Simulation summary

| Formula | Symmetry | Case | Theory | Remark | Result | experiment |
|---|---|---|---|---|---|---|
| MgSc2Te4 | Fd-3m | temperature: 300 | Boltzmann equation in PET-MAD, on a structure that the potential relaxed and DFT didn't | - | ratio of coherences' conductivity κ_C to total lattice thermal conductivity at 300 K (Boltzmann equation, machine-learned force field) 3.93 %; proportion of heat-carrying phonon scattering due to 4-phonon interactions at 300 K (Peierls-Boltzmann equation, machine-learning force field) 7.3 %; phonon MFP at 50% of cumulative κ_L at 300 K from the Boltzmann transport equation with an MLIP 84.9 nm; lattice thermal conductivity κ_a at 300 K (Boltzmann transport, ML potential) 4.19 W m⁻¹ K⁻¹; bb component of the lattice thermal conductivity tensor at 300 K (BTE with MLIP force constants) 4.19 W m⁻¹ K⁻¹; lattice contribution to the c-axis thermal conductivity at 300 K from Boltzmann transport theory with a machine learning potential (MLP) 4.19 W m⁻¹ K⁻¹ | - |
| Ni2GaAl2 | No. 164 | (11-20) surface, ISPIN = 1 | r2SCAN meta-GGA | - | E_surf 1.73 J/m2 | - |
| zinc-blende InAs | No. 216 | - | Boltzmann equation in r2SCAN+rVV10 | - | ratio of largest to smallest principal lattice thermal conductivity at 300 K from the phonon Boltzmann equation at the r²SCAN level 1.00; minimum over directions of the lattice thermal conductivity κ_l at 300 K from r2SCAN Boltzmann transport 26.81 W m⁻¹ K⁻¹; mean relative phonon linewidth at 300 K (dispersion-corrected r2SCAN) 1.0 %; orientation-averaged phonon thermal conductivity at 300 K from r²SCAN Boltzmann transport calculations 26.81 W m⁻¹ K⁻¹ | thermal conductivity = 0.273 W/(cm K) (300 K, lattice part) |
| CdIn3AsTe4 | P1 | - | r2SCAN meta-GGA | - | ε_∞ 9.09; frequency of the softest optical mode at the Brillouin-zone center 50 cm-1; highest Γ-point phonon frequency including LO–TO splitting 221 cm-1; highest principal value of the static permittivity tensor ε(0) 12.5 | - |
| YBi2O4Br | No. 123 | - | BSE on r2SCAN | - | O K-edge linear dichroism 1.07 Mb; E_CBM − E_peak for the first O K-edge XANES peak (BSE) -1.4 eV | - |
| ThScSn | I4/mmm | - | r2SCAN meta-GGA | - | ρ_calc 7.83 g/cc; energy relative to competing phases 1 meV/atom; cohesive energy per atom 5.01 eV/atom; electronic density of states at the Fermi level N(E_F) 0.76 per eV per atom | - |
| Pa2Os | No. 140 | - | r2SCAN+rVV10, from the optical spectrum | - | free-carrier plasma frequency ω_p 4.45 eV | - |
| MnCo6Al5 | Cmmm | - | r2SCAN, at 300 K with vibrations | - | r2SCAN volume at 300 K including vibrational effects 11.56 A^3/atom | - |
| Ga4SnSb2Te | No. 121 | - | r2SCAN meta-GGA | - | ρ_calc 5.43 g/cc; energy relative to competing phases 18 meV/atom; cohesive energy per atom 2.96 eV/atom | - |
| MgTe2O5 | No. 60 | - | PBE0 | - | calculated electronic band gap 4.11 eV | - |
| Sr4Cu2O7 | No. 14 | - | r2SCAN+rVV10 | - | formation energy -2.26 eV/atom | - |
| La2SnO2 | No. 139 | - | r2SCAN+rVV10 | - | photon-energy span of the optically clear window above the lowest-lying plasmon mode 0.68 eV; spectral bandwidth of optical hyperbolicity 1.66 eV; C*_ab 36; CIELAB L* 46; CIE a* 29; b* color value (+ yellow, − blue) -21 | - |
| Ag2ZnGeTe4 | No. 82 | - | r2SCAN meta-GGA | - | r2SCAN λ_ep at a hole doping of 0.1 h⁺/atom 0.38; Allen–Dynes log-average phonon frequency (0.1 holes/atom, r2SCAN) 6.8 meV; r2SCAN-based critical temperature for superconductivity in anisotropic theory under p-type doping of 0.1 holes per atom 0.2 K; r2SCAN superconducting transition temperature at a doping of 0.1 holes per atom 0.2 K | - |
| double perovskite La2MgSnO6 | - | - | HSE06, with r2SCAN's spin-orbit correction | - | calculated band gap energy E_g of the photodiode material 5.78 eV | - |
| ErNi4As2 | P42/mnm | (201) surface, no spin | r2SCAN meta-GGA | - | E_surf 1.53 J/m2 | - |
| Sc2GeS | No. 166 | - | r2SCAN meta-GGA | - | r2SCAN resistivity of a square wire of width 8 nm at 300 K, including any spin-orbit correction 61.1 μΩ-cm; Drude relaxation time at 300 K (r2SCAN, with any spin-orbit correction) 23.2 fs; electrical resistivity due to phonon scattering at 77 K in the Ziman approximation, using r2SCAN with any correction for spin-orbit interaction 2.65 μΩ-cm; r2SCAN plasma energy including any spin-orbit correction 2.86 eV; d ln ρ_e-ph/dT at T = 300 K (r2SCAN, SOC-corrected where applicable) 0.390 % per K; r2SCAN electrical resistivity anisotropy ratio (max/min, including any SOC correction) 1.21 | - |
| MgNiP | No. 62 | - | r2SCAN meta-GGA | - | volume 13.4 A^3/atom | - |
| Co8Ge | I4/mmm | - | DFT (PBEsol) | - | formation energy -0.05 eV/atom | - |
| CaF2-type FeSi2 | - | - | r2SCAN meta-GGA | - | formation energy -0.08 eV/atom | FeSi2 (Cmce): formation enthalpy = -18.6 kcal/mol (298 K) |
| TiSi2O6 | C2/c | temperature: 300, grain: 20, mass of: Si, mass: 72.6 | Boltzmann equation in r2SCAN, with Si's mass set to 72.6 | - | κ_l,avg (300 K, BTE, r2SCAN, mass of one element modified) 9.95 W m⁻¹ K⁻¹; maximum directional κ_L at 300 K from the r2SCAN phonon Boltzmann transport equation with one element's mass modified 13.38 W m⁻¹ K⁻¹; lowest directional κ_L at 300 K (r2SCAN, phonon BTE, mass of one element altered) 8.15 W m⁻¹ K⁻¹; ratio of κ_ph along the most conductive direction to that along the least conductive at 300 K with one element assigned a different mass (Boltzmann transport, r²SCAN meta-GGA) 1.64; direction-averaged κ_L at 300 K without isotope scattering (r2SCAN phonon BTE, modified atomic mass for one element) 10.01 W m⁻¹ K⁻¹; mean relative phonon linewidth at 300 K (BTE, r2SCAN, one element's mass changed) 1.31 % | - |
| zinc-blende AlP | F-43m | - | r2SCAN meta-GGA | - | volume 20.5 A^3/atom | - |
| Ca4Cu | No. 63 | - | DFT (PBEsol) | - | formation energy -0.04 eV/atom | - |
| perovskite CaTiO3 | No. 62 | carriers: electrons | HSE06 with spin-orbit coupling where it matters, over all directions | - | CBM effective mass 0.88 m_0 | - |
| GdMoO4Cl | C2/m | - | r2SCAN+U | - | shear modulus 21 GPa; Young's modulus 58 GPa | - |
| K3Nb(O2)4 | No. 121 | (312) surface | r2SCAN meta-GGA | may be polar | E_surf 0.56 J/m2 | - |
| BaYbCo4O7 | No. 9 | - | r2SCAN+U+rVV10 | - | formation energy -1.95 eV/atom | - |
| BaCaSn | No. 62 | temperature: 900, bands: hse06, carriers: electrons, doping: 19 | AMSET without the carriers' screening of phonons (r2SCAN's bands fitted to HSE06's, with spin-orbit coupling) | - | AMSET-calculated electron mobility μ_e at 900 K 26 cm² V⁻¹ s⁻¹; electron mobility μ_e at 900 K along the second-highest-mobility axis (AMSET) 14 cm² V⁻¹ s⁻¹; ratio of POP to total scattering rate for electrons in the pristine crystal at T = 900 K 94 %; Fröhlich scattering rate for electrons in the pristine material at 900 K 156.9 per ps; electron drift mobility μ computed using AMSET at a carrier density of 10¹⁹ cm⁻³ and 900 K 25 cm² V⁻¹ s⁻¹; σ (AMSET, n_e = 10¹⁹ cm⁻³, T = 900 K) 44 S/cm | - |
| wurtzite MgTe | No. 186 | - | HSE06 hybrid DFT | - | calculated electronic band gap 3.32 eV | band gap = 3.49 eV (β, wurtzite, direct) |
| Ga2Se2S | No. 44 | - | rev-vdW-DF2 | - | formation energy -0.60 eV/atom | - |
| VPd12 | No. 204 | - | r2SCAN, with independent particles | - | 248 nm k value of the film 2.23; real part of the film's complex refractive index at 248 nm 1.25 | - |
| La4Ru3 | No. 12 | - | r2SCAN meta-GGA | - | bulk modulus K 62 GPa | - |
| wurtzite-derived Zn3MoN4 | - | - | r2SCAN+D4 | - | volume 12.0 A^3/atom | volume = 12.33 Å³/atom (295 K, diffraction) |